DFT results

DFT-r2SCAN predicts that the neutral Ge self-interstitial (Geᵢ) in ordered Si₀.₅Ge₂.₅N₄ (space group Pm, #6) (supercell of 28 atoms) has a calculated widest gap near the Fermi level of 1.805 eV and a calculated gap between filled and empty levels of 0.680 eV.
r2SCANh predicts that a Sn substitutional on I (Sn_{I}) in LiIO₃ (lithium iodate) (space group P3, #143) (1 out of 6) has a calculated widest gap near the Fermi level of 3.128 eV, a calculated gap between filled and empty levels of 0.000 eV, a net spin moment of the cell of 1 μB and a largest spin moment on one atom of 0.186 μB. In experiments on undoped LiIO3 (P63), the band gap is 4.37 eV (298 K).
DFT-PBE predicts that cristobalite-type BAsO4 (space group I-4) has a calculated widest gap near the Fermi level of 4.535 eV and a calculated gap between filled and empty levels of 4.535 eV.
DFT (LDA) gives a Te substitutional on P (Te_{P}) in wurtzite boron phosphide (1 out of 18) a calculated widest gap near the Fermi level of 1.058 eV and a calculated gap between filled and empty levels of 0.000 eV. Measurements on undoped BP (F-43m) find a band gap of 2.0 eV (300 K).
HSE06@PBE predicts that a S substitutional on Cl (S_{Cl}) in BeCl₂ (beryllium chloride) (space group C2/c, #15) (1 out of 20) has a calculated widest gap near the Fermi level of 4.620 eV, a calculated gap between filled and empty levels of 2.604 eV, a net spin moment of the cell of 1 μB and a largest spin moment on one atom of 0.450 μB.
HSE03 predicts that a Nb substitutional on Sn (Nb_{Sn}) in Ba₂ZrSnO₆ (space group Fm-3m, #225) (1 out of 4) has a calculated widest gap near the Fermi level of 4.105 eV, a calculated gap between filled and empty levels of 0.000 eV, a net spin moment of the cell of 1 μB and a largest spin moment on one atom of 0.373 μB. When undoped BaZr0.5Sn0.5O3 (alloy, Pm-3m) is measured, the band gap is 4.2 eV (UV-vis diffuse reflectance at room temperature).
DFT-PBEsol gives BaTiO₃ (barium titanate) (space group Pm, #6) a calculated widest gap near the Fermi level of 2.083 eV and a calculated gap between filled and empty levels of 2.083 eV. As measured, BaTiO3 (P4mm) has a band gap of 3.1 eV (bulk).
DFT-PBE predicts that a Ge substitutional on Al (Ge_{Al}) (site 2 of 3) in In₂GaAl₃N₆ (space group P3m1, #156) (1 out of 9) has a calculated widest gap near the Fermi level of 0.378 eV and a calculated gap between filled and empty levels of 0.000 eV.
PBE0@PBE gives a neutral As-on-Sb antisite defect (As_{Sb}) (site 2 of 4) in ordered Ga₀.₁₂₅Al₀.₈₇₅As₀.₅Sb₀.₅ (space group P1, #1) (supercell of 32 atoms) a calculated widest gap near the Fermi level of 1.913 eV and a calculated gap between filled and empty levels of 1.913 eV.
DFT-PBEsol predicts that a neutral N vacancy (site 2 of 2) in Si4N4SeO (space group Cm) (30-atom cell) has a calculated widest gap near the Fermi level of 1.087 eV and a calculated gap between filled and empty levels of 0.000 eV.
HSE03 predicts that an In substitutional on Zn (In_{Zn}) (site 3 of 4) in MgZn₂S₃ (space group R3m, #160) (1 out of 16) has a calculated widest gap near the Fermi level of 2.469 eV and a calculated gap between filled and empty levels of 0.000 eV.
DFT-r2SCAN gives a neutral vacancy on the Sc sublattice (V_{Sc}) (site 2 of 3) in Sc₃In₂AlN₆ (space group P4mm, #99) (supercell of 48 atoms) (remark: doubtful) a calculated widest gap near the Fermi level of 0.883 eV.